First-principles data

r²SCAN+rVV10 run on CoFeTe4 (P2/m) finished: formation energy = -0.10 eV per atom
DFT-r2SCAN run on Cu0.75Ni2.25Pt (Pm-3m), random alloy finished: formation energy = -0.08 eV per atom
DFT-r2SCAN run on barium iron platinum oxide Ba3Fe2PtO9 (C2/m) finished: formation energy = -2.01 eV per atom
DFT-r2SCAN run on TiZrInN (P63/mmc), random alloy finished: formation energy = -1.18 eV per atom
DFT-r2SCAN run on Ba3SiO5 (I4/mcm) finished: formation energy = -3.16 eV per atom
r²SCAN+rVV10 run on magnesium cadmium sulfide MgCd3S4 (P-43m) finished: formation energy = -1.00 eV per atom
DFT-r2SCAN run on orthorhombic lanthanum gallate finished: formation energy = -2.97 eV per atom
r²SCAN+U run on YCrTeO6 (P-31c) finished: formation energy = -2.41 eV per atom
DFT-r2SCAN run on V3Ge0.75Ga0.25 (Pm-3n), random alloy finished: formation energy = -0.35 eV per atom
r²SCAN+rVV10 run on monoclinic arsenic telluride finished: formation energy = -0.01 eV per atom; vs experiment: formation enthalpy -37.7 kJ/mol (monoclinic, 298.15 K)
r²SCAN+rVV10 run on SbSe7Sn4 (Cm) finished: formation energy = -0.39 eV per atom
r²SCAN+U run on YMn0.5Cr0.5O3 (Pnma), random alloy finished: formation energy = -3.12 eV per atom
r²SCAN+rVV10 run on STc3Te4Th8 (R-3m) finished: formation energy = -0.95 eV per atom
r²SCAN+rVV10 run on MoO8P2 (P-3m1) finished: formation energy = -2.13 eV per atom
DFT-r2SCAN run on Cu2CdSiSe3S (Pmn21), random alloy finished: formation energy = -0.51 eV per atom
r²SCAN+U run on indium vanadium oxide InV3O8 (P1) finished: formation energy = -2.25 eV per atom
DFT-r2SCAN run on schreibersite (triiron phosphide) finished: formation energy = -0.26 eV per atom; vs experiment: formation enthalpy -40 kcal/mol (298 K)
DFT-r2SCAN run on Mn0.75Ta0.25B2 (P6/mmm), random alloy finished: formation energy = -0.39 eV per atom
r²SCAN+rVV10 run on BiLiP2S6 (P-1) finished: formation energy = -0.57 eV per atom
DFT-r2SCAN run on lanthanum palladium sulfide LaPd3S4 (Pm-3n) finished: formation energy = -1.12 eV per atom
r²SCAN+rVV10 run on Mo0.048Sn0.952S2 (P-3m1), random alloy finished: formation energy = -0.52 eV per atom
r²SCAN+rVV10 run on O9Sb2Si3 (P63/m) finished: formation energy = -2.49 eV per atom
r²SCAN+rVV10 run on yttrium aluminum selenide YAlSe3 (Cmc21) finished: formation energy = -1.57 eV per atom
DFT-r2SCAN run on Ba2MgReO6 (Fm-3m) finished: formation energy = -2.71 eV per atom
DFT-r2SCAN run on zinc nickel oxide Zn2NiO4 (Imma) finished: formation energy = -1.30 eV per atom
DFT-r2SCAN run on 1:2 ordered perovskite barium magnesium niobate finished: formation energy = -3.21 eV per atom
r²SCAN+rVV10 run on ytterbium bismuth chloride YbBiCl6 (C2) finished: formation energy = -1.80 eV per atom
r²SCAN+rVV10 run on WSe0.75S1.25 (P63/mmc), random alloy finished: formation energy = -0.80 eV per atom
DFT-r2SCAN run on monoclinic GaAlO3 (C2/m) finished: formation energy = -2.70 eV per atom
DFT-r2SCAN run on Zr5Ag0.214Al0.786Sb3 (P63/mcm), random alloy finished: formation energy = -0.78 eV per atom
r²SCAN+rVV10 run on nickel disulfide (R-3m) finished: formation energy = -0.34 eV per atom; vs experiment: NiS2 (Pa-3): formation enthalpy -125 kJ/mol
r²SCAN+rVV10 run on PrAs (Fm-3m) finished: formation energy = -1.78 eV per atom; vs experiment: formation enthalpy -73.4 kcal/mol (NaCl structure)